First-principles data

We ran r2SCAN+rVV10 on Ag2 Au5 Ni1 (I4/mmm, No. 139) and found that its atomic volume is 16.3 Å3/atom.
When Ba2Pt3CuSn4 (P-4m2) (+3% uniaxial strain along [001]) is calculated with PBEsol, the atomic volume is 23.6 Å3/atom.
When In1 Ni2 Pd1 Sb1 (P3m1, No. 156) (+1% biaxial strain parallel to (0001)) is calculated with BEEF-vdW, the DOS near E_F (about ±0.2 eV) is 0.600 states/eV per atom, the energy difference ΔE with respect to the unstrained lattice is 2.372 meV atom⁻¹ and the half-trace of the in-plane stress tensor (compression negative) is 2.259 GPa.
We ran PET-OMat-S (machine-learned potential) on Cd1 Ce2 Cu2 (Immm, No. 71) and found that its polycrystalline shear modulus in the Voigt-Reuss-Hill approximation is 24.67 GPa, its VRH-averaged elastic modulus E is 65.04 GPa, its Poisson's ratio (Voigt–Reuss–Hill average) is 0.318, its aggregate compressional wave velocity V_P is 3.413 km s⁻¹, its isotropic aggregate V_S is 1.762 km s⁻¹ and its elastic Debye temperature θ_D is 210.5 K.
When Al5 Nb1 Ni1 Ta1 (Pmm2, No. 25) is calculated with PBEsol, the lowest zone-center optical phonon frequency (negative if imaginary) is 116.5 1/cm.
We ran PET-MAD-S 1.6 (machine-learned potential) on B1 S2 Se1 Y4 (Imma, No. 74) (62% unlike-species pairs, Imma ordering) and found that its compression modulus is 85 GPa.
We ran HSE06 on Pb3 S1 Sn3 Te5 (Cm, No. 8) ((001) biaxial strain, ε_∥ = -2.4%, ε_⊥ = 0) (remark: doubtful: two programs disagree under PBEsol) and found that its energy difference ΔE with respect to the unstrained lattice is 11.56 meV atom⁻¹.
When Ni1 O2 (P6_3mc, No. 186) is calculated with r2SCAN+D3(BJ), the polycrystalline shear modulus in the Voigt-Reuss-Hill approximation is 50.85 GPa, the VRH-averaged elastic modulus E is 126.0 GPa, the C11 is 389.1 GPa, the C12 is 93.07 GPa, the C13 is 19.84 GPa and the C33 is 42.15 GPa.
We ran PET-OMat-S+D3(BJ) (machine-learned potential) on thiourea (CH4N2S) phase VI (Pnma, No. 62) (pressure: 3 GPa) and found that its atomic volume is 8.9 Å3/atom.
We ran PET-MAD-S 1.6 (machine-learned potential) on As1 P2 Se1 Y4 (P2/m, No. 10) and found that its formation energy per atom is -1.96 eV per atom.
We ran SG4 on Ba4SbTe2I (I4/mmm) and found that its direction-averaged hole mass m_h (harmonic mean) is 0.330 m0.
We ran MACE-MPA-0 (machine-learned potential) on Co3 Mo1 (P4/mmm, No. 123) and found that its atomic volume is 12.0 Å3/atom. In the lab, Co3 Mo1 (P63/mmc) shows a volume of 11.69 Å³/atom (diffraction).
We ran PBEsol on half-Heusler TiNiPb and found that its formation energy per atom is -0.27 eV per atom.
We ran PET-OMat-S (machine-learned potential) on chalcopyrite CdSiAs2 (-2.25% biaxial strain parallel to (100)) and found that its atomic volume is 24.2 Å3/atom.
We ran evGW@r2SCAN on RbCaH3 (Pm-3m) (+2.4% biaxial strain in the (001) plane) and found that its calculated E_g^dir is 7.408 eV.
We ran vdW-DF2 on Bi2 Fe1 La6 (P-62m, No. 189) and found that its atomic volume is 35.2 Å3/atom.
We ran MS1 on B2S2O9 (C2) (at 1.5 GPa) and found that its direction-averaged hole mass m_h (harmonic mean) is 2.613 m0.
We ran BEEF-vdW on C2 I4 O2 Pt2 (C2/c, No. 15) (-0.75% biaxial strain parallel to (001)) and found that its calculated band gap E_g is 1.59 eV.
We ran r2SCAN on Ag3 Ga2 La1 O6 (C2/m, No. 12) (ε_[100] = +1%, uniaxial) and found that its CBM effective mass is 0.40 m0.
We ran GW (G0W0@r2SCAN) on F4 O2 Rb2 Te1 (I4/m, No. 87) and found that its lowest photon energy hν with α ≥ 10 μm⁻¹ is 8.420 eV, its reflectance (589 nm) is 3.146 %, its real part of the complex refractive index at 589 nm is 1.431, its k (589 nm) is 0.000, its real part of the complex refractive index at 193 nm is 1.511 and its k (193 nm) is 0.000.
We ran SevenNet-l3i5 (machine-learned potential) on Ca1 Ga1 Pb1 (P6_3/mmc, No. 194) and found that its compression modulus is 39 GPa.
We ran PBEsol on Al1 La3 O9 Y2 (P3m1, No. 156) (remark: doubtful) and found that its direction-averaged hole mass m_h (harmonic mean) is 3.904 m0.
We ran PBEsol on BaCa2CdSi2O8 (P-3m1) (remark: doubtful) and found that its direction-averaged hole mass m_h (harmonic mean) is 2.628 m0.
We ran MACE-MPA-0 (machine-learned potential) on 2H-InAs (+0.8% biaxial strain parallel to (10-10)) and found that its atomic volume is 30.0 Å3/atom. Measurements on unstrained InAs (F-43m) find a volume of 27.79 Å³/atom (diffraction).